{"formula": "V₆RuCo", "sg": "Pm-3, No. 200", "xc": "DFT (r2SCAN)", "DOS near EF (about ±0.2 eV) [states/eV per atom]": 0.771}
{"formula": "Mg₂Cd₃InCu₂", "sg": "C222, No. 21", "xc": "MS-B86bl", "DOS near EF (about ±0.2 eV) [states/eV per atom]": 0.303}
{"formula": "A7 phosphorus", "sg": "R-3m, No. 166", "case": "+0.5% uniaxial strain parallel to [1-100]", "xc": "r2SCAN+D3(BJ)", "DOS near EF (about ±0.2 eV) [states/eV per atom]": 0.146, "total energy per atom referenced to zero strain [meV/atom]": 0.132, "uniaxial tensile stress (negative in compression) [GPa]": 0.653, "⟨vF⟩ [10⁵ m/s]": 6.359}
{"formula": "HfWTi₃C₅", "sg": "R3m, No. 160", "case": "pressure: 4 GPa", "xc": "MS0", "DOS near EF (about ±0.2 eV) [states/eV per atom]": 0.200}
{"formula": "ZrNi2Zn3", "sg": "P6/mmm", "xc": "vdW-DF2", "remark": "doubtful: the average over energy may be far from the value at the Fermi level itself, and can even change the other way", "DOS near EF (about ±0.2 eV) [states/eV per atom]": 0.712}
{"formula": "PdPbS₄", "sg": "P2/m, No. 10", "case": "at the lattice parameters of PdSnS₄", "xc": "rev-vdW-DF2", "DOS near EF (about ±0.2 eV) [states/eV per atom]": 0.149}
{"formula": "TiPt₂Al₅", "sg": "I4/mmm, No. 139", "xc": "r2SCAN+rVV10", "DOS near EF (about ±0.2 eV) [states/eV per atom]": 0.285}
{"formula": "NbSi₂O₆", "sg": "P-31m, No. 162", "case": "+1.5% uniaxial deformation along [0001], cell otherwise fixed", "xc": "DFT (r2SCAN)", "DOS near EF (about ±0.2 eV) [states/eV per atom]": 0.661, "total energy per atom referenced to zero strain [meV/atom]": 2.459, "uniaxial tensile stress (negative in compression) [GPa]": 6.061}
{"formula": "ZrIr₂Au", "sg": "P4/mmm, No. 123", "case": "+2% uniaxial deformation along [001], cell otherwise fixed", "xc": "v2-sregTM", "DOS near EF (about ±0.2 eV) [states/eV per atom]": 0.796, "⟨vF⟩ [10⁵ m/s]": 3.204}
{"formula": "Zr₆GeSb", "sg": "Pm-3, No. 200", "xc": "DFT (r2SCAN)", "DOS near EF (about ±0.2 eV) [states/eV per atom]": 1.192}
{"formula": "FeIr₃", "sg": "P6₃/mmc, No. 194", "xc": "OFR2", "remark": "not the ground state; doubtful", "DOS near EF (about ±0.2 eV) [states/eV per atom]": 1.073}
{"formula": "Hf₃Ga₂", "sg": "P4/mbm, No. 127", "xc": "DFT (r2SCAN)", "DOS near EF (about ±0.2 eV) [states/eV per atom]": 1.008}
{"formula": "Ga₄AlN₂As₃", "sg": "R3m, No. 160", "case": "pressure: 10 GPa", "xc": "DFT (r2SCAN)", "DOS near EF (about ±0.2 eV) [states/eV per atom]": 0.054}
{"formula": "BaCa₂Zn₂MgCd", "sg": "R3m, No. 160", "xc": "hybrid DFT (HSE06)", "DOS near EF (about ±0.2 eV) [states/eV per atom]": 0.731}
{"formula": "Y₂Ni₂Ga₃", "sg": "C2/m, No. 12", "case": "under +3% shear between [010] and [001]", "xc": "DFT-PBEsol", "DOS near EF (about ±0.2 eV) [states/eV per atom]": 0.707, "total energy per atom referenced to zero strain [meV/atom]": 3.594, "shear stress τ [GPa]": 2.279}
{"formula": "uranium borocarbide (UBC)", "sg": "Cmcm, No. 63", "case": "(001) biaxial strain, ε∥ = +2.4%, ε⊥ = 0", "xc": "DFT (r2SCAN)", "DOS near EF (about ±0.2 eV) [states/eV per atom]": 1.260, "total energy per atom referenced to zero strain [meV/atom]": 23.46, "average of the two in-plane principal stresses (tension taken as positive) [GPa]": 12.29}
{"formula": "Nb₂MoRu₄Ag", "sg": "P4/mmm, No. 123", "case": "-1% isotropic strain within the (001) plane", "xc": "LDA (VWN)", "DOS near EF (about ±0.2 eV) [states/eV per atom]": 0.840}
{"formula": "Ti₂HfS₄Se₂", "sg": "Cm, No. 8", "case": "pressure: 4 GPa", "xc": "OFR2", "DOS near EF (about ±0.2 eV) [states/eV per atom]": 0.133}
{"formula": "MnPt3", "sg": "P4/mmm", "experiment": "MnPt3 (Pm-3m): ordered moment 3.6 μB (for Mn, 77 K, neutron diffraction with magnetization)", "xc": "DFT (LDA)", "remark": "not the ground state", "DOS near EF (about ±0.2 eV) [states/eV per atom]": 1.244, "⟨vF⟩ [10⁵ m/s]": 3.721, "spin polarization ratio near the Fermi energy [%]": 32.14, "maximum site-projected spin moment [μ_B]": 3.315}
{"formula": "Ta₂Co₃NiSi₄", "sg": "P-4m2, No. 115", "xc": "DFT-PBEsol", "remark": "doubtful", "DOS near EF (about ±0.2 eV) [states/eV per atom]": 0.514}
{"formula": "CrRu₂ZnN", "sg": "P4/mmm, No. 123", "xc": "DFT (LDA)", "DOS near EF (about ±0.2 eV) [states/eV per atom]": 0.788, "spin polarization ratio near the Fermi energy [%]": 27.27, "maximum site-projected spin moment [μ_B]": 1.578}
{"formula": "InNbS₃", "sg": "P2₁/m, No. 11", "case": "-0.5% isotropic strain within the (100) plane", "xc": "HSE06+D3(BJ)", "DOS near EF (about ±0.2 eV) [states/eV per atom]": 0.144}
{"formula": "CrRh", "sg": "Pmma", "case": "+3.6% shear strain between [010] and [001]", "xc": "DFT (r2SCAN)", "DOS near EF (about ±0.2 eV) [states/eV per atom]": 1.024, "⟨vF⟩ [10⁵ m/s]": 3.489, "total energy per atom referenced to zero strain [meV/atom]": 5.515, "shear stress τ [GPa]": 3.880}
{"formula": "IrRhGe₄", "sg": "P4/mmm, No. 123", "case": "at the lattice parameters of IrRhSn₄", "xc": "SCAN", "DOS near EF (about ±0.2 eV) [states/eV per atom]": 0.463}